Crystal  Space group  Case  Theory  Volume [A^3/atom]  expt.
2H-WSe2  -  -  r2SCAN+D3(BJ)  20.5  volume 20.15 Å³/atom (diffraction)
Rh3Cu6In2Sn  C2/m  -  MACE-MPA-0 (machine-learned potential)  14.6  -
LaScNi2Sn2  P-3m1  at 3 GPa  r²SCAN  20.3  -
Cd2Zn3Se5  Imm2  -  r2SCAN+rVV10  24.6  -